Calculated properties

At the vdW-DF-cx level, 2H-CuInO2 (P63/mmc) shows a lowest optical-branch frequency at the BZ center (negative for an imaginary mode) of 35.65 1/cm. At the r2SCAN+rVV10 level, GeSb2S4 (R-3m) (-0.5% biaxial strain in the (0001) plane) shows a density of electronic states g(E) within roughly 0.2 eV on either side of the Fermi level of 0.341 states/eV per atom, a strain energy per atom of 0.495 meV/atom and an average in-plane stress (tensile positive) of -0.766 GPa. According to rev-vdW-DF2, a sheet of GeSb2Se2Te2 (+1.2% biaxial strain in its plane) (remark: doubtful) has an EA of 5.68 eV. According to DFT (PBEsol), aktashite (Hg3Cu6As4S12) (-3% uniaxial strain along [0001], other dimensions held) (remark: doubtful) has a strain energy per atom of 6.170 meV/atom. At the DFT (PBEsol) level, SnGe4SSe4 (C2/m) (+1% biaxial strain in the (001) plane) shows an a of 13.24 Å, a b lattice parameter of 3.991 Å, a lattice parameter c of 9.648 Å, a crystal density of 5.664 g cm⁻³, an average nearest-neighbor distance of 2.739 Å and a shortest Sn nearest-neighbour distance of 2.877 Å. At the hybrid DFT (HSE06) level, TiHfPb2O6 (P4mm) shows a calculated smallest direct gap of 3.222 eV. According to DFT (r2SCAN), CuNd2O4 (I4/mmm) (+4.5% uniaxial strain along [100]) (remark: doubtful: the cells may be in different spin or electronic states, so their differences needn't come from the stated change) has a net spin moment of 0.83 μB/atom. According to DFT (PBE), GaVO4 (Cmmm) has an effective mass of electrons of 0.71 m_e. According to DFT (PBEsol), HfFe2SrO6 (R32) (on the lattice of SrAl2HfO6) has a density of electronic states g(E) within roughly 0.2 eV on either side of the Fermi level of 0.430 states/eV per atom, a spin polarisation in the vicinity of the Fermi level of -66.29 % and a maximum spin magnetic moment on a single atom of 2.485 μ_B. According to rigid-ion Morse (force field), cubic TiSrO3 (+1.5% uniaxial strain along [001]) has a strain energy per atom of 1.382 meV/atom and a tension-positive uniaxial stress of 2.408 GPa. According to DFT (PBEsol), KAgTe (P4/nmm) has a bulk modulus of 26 GPa. At the DFT (PBE) level, Mo3WN4 (Imm2) (-2.4% uniaxial strain along [001]) shows a density of electronic states g(E) within roughly 0.2 eV on either side of the Fermi level of 0.515 states/eV per atom. According to PBE0, GeSi2 (P-3m1) (+1.2% biaxial strain in the (0001) plane) has a calculated smallest direct gap of 2.337 eV. According to DFT (PBEsol), CaMg2Bi2 (P-3m1) has a C33 of 62.34 GPa, a C44 of 26.17 GPa, a Hill-averaged Poisson ratio of 0.241, a speed of sound (longitudinal, polycrystalline) of 3.506 km s⁻¹, a speed of sound (shear waves, polycrystal) of 2.049 km s⁻¹ and a Debye temperature from elastic constants of 219.0 K. At the SCAN level, a sheet of GeSSe shows a lowest optical-branch frequency at the BZ center (negative for an imaginary mode) of 141.3 1/cm. At the DFT (r2SCAN) level, Al6N5P (P3m1) shows a V/N of 11.7 Å^3/atom. According to WC, TaNb3P4 (C2) (+2.25% uniaxial strain along [100]) has a V/N of 15.9 Å^3/atom. At the DFT (PBEsol) level, a sheet of AlN shows an EA of 2.49 eV. At the rSCAN level, CoRh (R-3m) (at 1.5 GPa) shows a net spin moment of 1.36 μB/atom. According to AM05, MnP-type PdSi has a V/N of 14.5 Å^3/atom. Experimentally, PdSi (Pnma) has a volume of 14.51 Å³/atom (diffraction). At the DFT (PBE) level, delta2-MoN (remark: doubtful: it includes the strain energy of another functional's geometry) shows a formation energy from the elements of -0.13 eV atom⁻¹. Measurements on MoN (phase not stated) find a formation enthalpy of -70 kJ/mol. According to PET-MAD-S 1.6 (machine-learned potential), SnAgNi2 (Fm-3m) (+3% uniaxial strain along [111]) has a strain energy per atom of 5.470 meV/atom and a tension-positive uniaxial stress of 3.720 GPa. According to RPBE, MoW3O12 (P4) (+2% uniaxial strain along [001]) has a calculated bandgap energy of 0.83 eV. At the DFT (PBE) level, HfZrAs2P2 (Pm) (+2.4% uniaxial strain along [100]) shows a V/N of 18.1 Å^3/atom. At the WC level, zinc-blende ZnS (F-43m) (+1% uniaxial strain along [111]) shows a strain energy per atom of 0.714 meV/atom and a tension-positive uniaxial stress of 1.184 GPa. At the DFT (PBEsol) level, Pd shows a C44 of 78.87 GPa. In experiments on it, the C44 is 71.73 GPa (single crystal, 300 K). According to DFT (PBEsol), Zr2N2O (I4/mmm) (at 1.5 GPa) (remark: without LO-TO splitting) has a highest Γ-point phonon frequency of 770 1/cm. At the DFT (PBEsol) level, LiInTe2 (R3m) (+2% biaxial strain in the (0001) plane) shows a strain energy per atom of 4.364 meV/atom and an average in-plane stress (tensile positive) of 1.162 GPa. According to PET-MAD-S 1.6+D3(BJ) (machine-learned potential), GeSi3O8 (P2/m) (on the lattice of ZrSi3O8) has a VRH shear modulus G of 156.2 GPa, a VRH Young's modulus of 361.6 GPa, a Hill-averaged Poisson ratio of 0.157, a speed of sound (longitudinal, polycrystalline) of 9.317 km s⁻¹, a speed of sound (shear waves, polycrystal) of 5.941 km s⁻¹ and a Debye temperature from elastic constants of 937.8 K. According to HSE06@PBE, In8Se7S (P3m1) (+2.25% shear strain between [11-20] and [0001]) has a calculated smallest direct gap of 0.904 eV. According to DFT (LDA), rutile MgF2 (started as rutile) has a lowest optical-branch frequency at the BZ center (negative for an imaginary mode) of 75.09 1/cm, an orientationally averaged electronic relative permittivity ε_r,∞ of 2.012, a directionally averaged long-wavelength refractive index of 1.419 and a birefringence n_∥ − n_⊥ relative to the optic axis of 0.012. When it is measured, the electronic permittivity is 1.9 (rutile), the refractive index is 1.378 (293 K) and the size of the birefringence is 0.012 (single crystal, green light, optically positive). According to PET-MAD-S 1.6 (machine-learned potential), Si5C3Ge2 (Imm2) has a formation energy from the elements of 0.53 eV atom⁻¹.